At the r²SCAN level, I substituting for S (site 1 of 6) in Zn4S3Se (Cm) (1 in 12) (remark: doubtful: the cell, or its vacuum, may be too small for this result) shows a mean distance between the dopant and its 4 nearest neighbours of 2.897 Å.
At the PBEsol level, the (100) facet of RaZnPF (P4/nmm) (8.3 Å film) shows an ionisation energy of 3.7 eV.
Measurements on undoped InGaS3 (P61) find a band gap of 2.73 eV (imaging spectroscopic ellipsometry). According to HISS, P substituting for S (site 2 of 3) in InGaS3 (P61) (1 in 18) has a calculated maximum bandgap in the neighbourhood of the Fermi energy of 2.070 eV, a calculated gap between the highest occupied and lowest unoccupied levels of 2.070 eV, a total spin moment per cell of 1 Bohr magnetons and a maximum spin magnetic moment on a single atom of 0.462 Bohr magnetons.
According to r²SCAN, titanium-site bismuth in Ti3Ni4 (R-3) (1 in 12) (remark: doubtful: the cells may differ in a second way, such as a distortion that only some of them made, so their differences needn't come from the stated change) has a unit-cell parameter c of 4.988 Å, a mean distance between the dopant and its 10 nearest neighbours of 2.811 Å and a volume change per atom of 2.401 %.
According to HSE06, sulfur-site antimony in Li2CuAsS4 (I-42m) (1 in 20) has a calculated maximum bandgap in the neighbourhood of the Fermi energy of 1.252 eV, a calculated gap between the highest occupied and lowest unoccupied levels of 1.252 eV, a total spin moment per cell of 1 Bohr magnetons and a maximum spin magnetic moment on a single atom of 0.318 Bohr magnetons.
According to PET-OMat-S (machine-learned potential), Ru5Ir6Co (Immm) has a B0 of 299 GPa.
At the sX-LDA level, the (100) facet of InGaBSb3 (Imm2) (4.1 Å film) (remark: doubtful: this k-mesh is coarse for a metal) shows an ionisation energy of 4.7 eV.
At the MACE-MPA-0+D3(BJ) (machine-learned potential) level, a neutral tellurium interstitial in Hf3S2Se3Te (Cm) (27-atom cell, from the pure elements) shows an E_form of 2.4 eV.
When ZnS (phase not stated) is measured, the band gap is 3.6 eV (bulk). According to PBEsol, ZnS (P3m1) has a calculated maximum bandgap in the neighbourhood of the Fermi energy of 2.119 eV and a calculated gap between the highest occupied and lowest unoccupied levels of 2.119 eV.
At the HISS level, the (11-20) facet of BaOsF6 (R-3m) (7.5 Å film) shows a calculated band gap Eg of 3.4 eV.
According to PBEsol+D3(BJ), Mg5Sb (Cmmm) (remark: doubtful: it includes the strain energy of another functional's geometry) has a formation enthalpy of -0.1 eV atom⁻¹.
According to PBEsol, Si2GeSn (Ama2) has a formation enthalpy of 0.1 eV atom⁻¹.